Calculated properties

Cu2GaAlS4 [I-4] by PET-OMAD-S+D3(BJ) (machine-learned potential) => cell volume per atom 17.6 A^3/atom
Al1 C6 Ta8 Ti1 [P-6m2, no. 187], -1% [11-20] uniaxial strain by PET-OMat-S (machine-learned potential) => cell volume per atom 13.0 A^3/atom
TaSe2 [Pa-3] by PBE+D3(BJ) => cell volume per atom 21.1 A^3/atom [observed: TaSe2 (P63/mmc): volume 21.58 Å³/atom (diffraction)]
SiSn [P-3m1] by GGA-PBE => cell volume per atom 27.6 A^3/atom
ordered Sn0.5Si0.5O2 [P2, no. 3] by GGA-PBE => cell volume per atom 15.9 A^3/atom
zinc-blende ZnO by GGA-PBEsol => cell volume per atom 11.8 A^3/atom [observed: ZnO (P63mc): volume 11.90 Å³/atom (293 K, diffraction)]
A15 V3Ge [Pm-3n, no. 223], +1.5% [001] uniaxial strain by GGA-PBE => cell volume per atom 13.6 A^3/atom [observed: unstrained V3Ge (Pm-3n): volume 13.61 Å³/atom (diffraction)]
C1 Hf5 N4 [R-3m, no. 166] by MACE-MPA-0 (machine-learned potential) => cell volume per atom 11.8 A^3/atom
Al1 O6 Y3 [R3, no. 146] by GGA-PBEsol => cell volume per atom 12.5 A^3/atom
zinc-blende SrO [F-43m] by TPSS => cell volume per atom 22.1 A^3/atom [observed: SrO (Fm-3m): volume 17.01 Å³/atom (diffraction)]
Hf2 O6 Pb1 Sn1 [P4/mmm, no. 123] by GGA-PBEsol => cell volume per atom 13.8 A^3/atom
As1 B3 O6 [C2, no. 5] by r2SCAN meta-GGA => cell volume per atom 10.7 A^3/atom
ordered Al0.125In0.125Ga0.75Sb [F-43m, no. 216], +3% (110) biaxial strain by GGA-PBE => cell volume per atom 32.2 A^3/atom
potassium hexachloromolybdate(IV) [Fm-3m, no. 225], +0.75% (111) biaxial strain by GGA-PBEsol => cell volume per atom 25.5 A^3/atom [observed: unstrained K2MoCl6 (Fm-3m): volume 26.55 Å³/atom (diffraction)]
Al6 As5 Sb1 [P3m1, no. 156], +0.5% (0001) biaxial strain by GFN1-xTB (tight binding) => cell volume per atom 22.4 A^3/atom
ThSi2 [P6/mmm] by DFT-LDA => cell volume per atom 19.7 A^3/atom [observed: volume 20.38 Å³/atom (diffraction)]
ordered HgS0.8Se0.2 [R3m, no. 160] by GGA-PBE => cell volume per atom 28.2 A^3/atom
WSi3O8 [C2] by MACE-MPA-0 (machine-learned potential) => cell volume per atom 17.4 A^3/atom
Ce2 Cu1 S4 [I4/mmm, no. 139] by SevenNet-0 (machine-learned potential) => cell volume per atom 21.4 A^3/atom
SnGeSeTe [R3m] by GGA-PBE => cell volume per atom 28.4 A^3/atom
B2 In1 N3 [P3m1, no. 156], -1.2% [0001] uniaxial strain by GGA-PBEsol => cell volume per atom 8.6 A^3/atom
chromium nitride [P-6m2, no. 187], +2.4% (11-20) biaxial strain by GGA-PBE => cell volume per atom 8.4 A^3/atom [observed: unstrained CrN (Fm-3m): volume 8.92 Å³/atom (diffraction)]
Ga2Al2Sb3As [R3m] by GGA-PBE => cell volume per atom 28.5 A^3/atom
C1 N1 Zr2 [P4/mmm, no. 123], -3% [001] uniaxial strain by MACE-MPA-0 (machine-learned potential) => cell volume per atom 12.3 A^3/atom